Computed values

revPBE+D3 run on orthorhombic GePt finished: mean atomic volume = 16.0 Å^3/atom [experimental value: volume = 16.08 Å³/atom (diffraction)]
MS2 run on tetragonal BiClO finished: mean atomic volume = 19.0 Å^3/atom [experimental value: volume = 18.52 Å³/atom (diffraction)]
rVV10 run on chalcopyrite-type P2SiZn finished: mean atomic volume = 19.5 Å^3/atom
PBE+D3 run on cubic As2Cd4I3 in Pa-3 finished: mean atomic volume = 30.6 Å^3/atom [experimental value: volume = 30.46 Å³/atom (diffraction)]
optB88-vdW run on alpha-BLiO2 finished: mean atomic volume = 9.3 Å^3/atom [experimental value: volume = 9.26 Å³/atom (diffraction)]
optB88-vdW run on orthorhombic gadolinium silicide (GdSi) in Pnma finished: mean atomic volume = 22.4 Å^3/atom [experimental value: volume = 22.12 Å³/atom (diffraction)]
optB88-vdW run on γ-InSe finished: mean atomic volume = 30.3 Å^3/atom
optB86b-vdW run on δ-MoN in P6_3mc finished: mean atomic volume = 10.0 Å^3/atom [experimental value: volume = 10.01 Å³/atom (diffraction)]
BLYP run on tetragonal intermetallic Zr2Ag in I4/mmm finished: mean atomic volume = 22.4 Å^3/atom [experimental value: volume = 21.08 Å³/atom (diffraction)]
vdW-DF3-opt2 run on cubic H2Pr finished: mean atomic volume = 14.1 Å^3/atom [experimental value: volume = 13.80 Å³/atom (diffraction)]
r²SCAN+D3 run on KCN in Pmmn finished: mean atomic volume = 22.1 Å^3/atom
GGA-PBE run on cubic mercury chromium sulfide (HgCr2S4) in Fd-3m finished: mean atomic volume = 19.7 Å^3/atom
r²SCAN run on tetragonal intermetallic RhSn2 in I4/mcm finished: mean atomic volume = 19.8 Å^3/atom [experimental value: volume = 19.25 Å³/atom (diffraction)]
GGA-PBE run on Mn2Nb Laves phase finished: mean atomic volume = 13.3 Å^3/atom
optB86b-vdW run on fcc Ir finished: mean atomic volume = 14.3 Å^3/atom [experimental value: volume = 14.15 Å³/atom (diffraction)]
vdW-DF-cx run on orthorhombic F3Y in Pnma finished: mean atomic volume = 11.9 Å^3/atom [experimental value: volume = 11.96 Å³/atom (diffraction)]
LAK run on γ-O3W finished: mean atomic volume = 13.5 Å^3/atom [experimental value: volume = 13.24 Å³/atom (diffraction)]
PBE+D3 run on TmIn3 in Pm-3m finished: mean atomic volume = 23.6 Å^3/atom [experimental value: volume = 22.10 Å³/atom (diffraction)]
optB86b-vdW run on rock-salt CZr finished: mean atomic volume = 12.9 Å^3/atom [experimental value: volume = 12.98 Å³/atom (298 K, diffraction)]
MS2 run on Cs2I6Sn double perovskite finished: mean atomic volume = 46.4 Å^3/atom [experimental value: volume = 43.67 Å³/atom (293 K, diffraction)]
rev-vdW-DF2 run on L12 Al3Li finished: mean atomic volume = 16.2 Å^3/atom
HSE run on calomel (ClHg) finished: mean atomic volume = 30.7 Å^3/atom [experimental value: volume = 27.35 Å³/atom (diffraction)]
PBE+D3 run on tetragonal B4Li2O7 in I4_1cd finished: mean atomic volume = 9.0 Å^3/atom [experimental value: volume = 8.85 Å³/atom (diffraction)]
optB88-vdW run on cubic ruthenium oxide (RuO2) in Pa-3 finished: mean atomic volume = 9.6 Å^3/atom [experimental value: RuO2 (P42/mnm): volume = 10.46 Å³/atom (diffraction)]
optB86b-vdW run on rock-salt CaSe in Fm-3m finished: mean atomic volume = 25.7 Å^3/atom
r²SCAN run on α-OSn in P4/nmm finished: mean atomic volume = 18.0 Å^3/atom [experimental value: volume = 17.46 Å³/atom (diffraction)]
B3LYP run on tetragonal copper iron selenide (CuFeSe2) in P-42m finished: mean atomic volume = 24.4 Å^3/atom [experimental value: CuFeSe2 (P-42c): volume = 21.12 Å³/atom (diffraction)]
B3LYP run on cubic BAs in F-43m finished: mean atomic volume = 14.0 Å^3/atom [experimental value: volume = 13.63 Å³/atom (diffraction)]
GGA-PBE run on tetragonal nickel boride (Ni2B) in I4/mcm finished: mean atomic volume = 8.8 Å^3/atom [experimental value: volume = 8.82 Å³/atom (diffraction)]
HSE06+D3 run on CsCl-type AgY finished: mean atomic volume = 22.7 Å^3/atom [experimental value: volume = 23.70 Å³/atom (diffraction)]
SCAN run on B6P in R-3m finished: mean atomic volume = 8.7 Å^3/atom
r²SCAN+D3 run on orthorhombic barium manganese fluoride (BaMnF4) in Cmc2_1 finished: mean atomic volume = 15.7 Å^3/atom [experimental value: volume = 15.93 Å³/atom (255 K, diffraction)]